First-principles data

According to PBEsol, YSi2TaO8 (I-4m2) (+2% uniaxial strain along [100]) has a computed band gap of 3.22 eV.
According to r²SCAN, orthorhombic RbKTe3 (rubidium potassium telluride) (Cmc21, #36) has a crystal density of 4.182 g cm⁻³, an average nearest-neighbor distance of 3.146 Å, a lattice parameter along the a axis of 8.575 Å, a b lattice parameter of 11.31 Å, a lattice parameter c of 8.310 Å and a d_avg (Te site to first-shell neighbours) of 2.813 Å.
According to PET-OMat-S (machine-learned potential), wurtzite GaN (P63mc) (-2% biaxial strain in the (0001) plane) has a total energy per atom referenced to zero strain of 12.40 meV atom⁻¹ and an average in-plane stress (tensile positive) of -8.669 GPa.
According to SevenNet-0 (machine-learned potential), hexagonal Rh6PbGe (rhodium lead germanide) (P-6m2, #187) (+1.2% biaxial strain in the (0001) plane) has an atomic volume of 15.5 Å³ per atom.
At the r²SCAN level, monoclinic Ag2CoSnO4 (silver cobalt tin oxide) (C2/m, #12) (no spin) (remark: doubtful: it includes the strain energy of another functional's geometry) shows an E − E(FM start) of 733.4 meV per Co atom.
According to LDA, monoclinic In3Al2N4Sb (Cm, #8) has a N(E) within ~0.2 eV of EF of 0.142 states/eV per atom.
According to LDA, trigonal ordered Cd0.5Hg0.5S0.5Se0.5 (P3m1, #156) (+1.6% uniaxial strain along [0001]) has a softest optical mode frequency at q = 0 (negative if unstable) of 28.64 1/cm.
According to rev-vdW-DF2, monoclinic CrPtS4 (chromium platinum sulfide) (P2/m, #10) (+0.75% uniaxial strain along [001]) has a lattice parameter along the a axis of 4.991 Å, a b lattice parameter of 3.489 Å, a lattice parameter c of 6.038 Å, a crystal density of 5.927 g cm⁻³, an average nearest-neighbor distance of 2.372 Å and a shortest S–neighbor distance in the first coordination shell of 2.365 Å.
At the PBE level, AlInO3 (R-3c) (+1% biaxial strain in the (0001) plane) shows a strain component in the direction normal to (0001) of -0.575 %.
As measured, Zn3V2O8 (Cmce) has a = 6.114, b = 11.53, c = 8.301 Å (powder X-ray diffraction, on the paper's own axes). According to PBE+U, Zn3V2O8 (Cmce) has a lattice parameter along the a axis of 6.179 Å, a b lattice parameter of 11.76 Å and a lattice parameter c of 8.378 Å.
According to PET-OMat-S (machine-learned potential), hexagonal La2O2S (P-3m1) (+1.2% biaxial strain in the (11-20) plane) (remark: without LO-TO splitting) has a highest-frequency Γ mode without LO–TO splitting of 388 1/cm.
According to CHGNet 0.3.0 (machine-learned potential), hexagonal Ti4AlN3 (titanium aluminum nitride) (P63/mmc, #194) (-1.6% biaxial strain in the (0001) plane) has a total energy per atom referenced to zero strain of 4.416 meV atom⁻¹ and an average in-plane stress (tensile positive) of -4.041 GPa.